BLYP predicts that monoclinic CuF2 in P21/c has an a-axis lattice constant of 3.521 angstrom, a cell length b of 4.665 angstrom, a c-axis lattice parameter of 5.391 angstrom and a unit-cell angle β of 118.89 °. Experimentally, CuF2 (P21/c) has a = 3.302, b = 4.56, c = 5.352 Å (295 K, powder X-ray diffraction, on the paper's own axes).